Q: What does MACE-MPA-0 (machine-learned potential) give for 27R-SiC (No. 160) (under biaxial strain of -2.4% in the (0001) plane)?
A: The cell volume per atom is 10 Å3/atom.
In experiments on unstrained SiC (27-layer polytype, R3m), the volume is 10.34 Å³/atom (diffraction).

Q: What does PBE+D3(BJ) give for Sc2I3Br3 (R3)?
A: The volumetric mass density is 4.377 g/cm3, the mean nearest-neighbour (NN) spacing is 2.738 angstrom, the cell parameter a is 6.918 angstrom, the cell length c is 19.51 angstrom and the average I-site bond length (2 nearest neighbors) is 2.865 angstrom.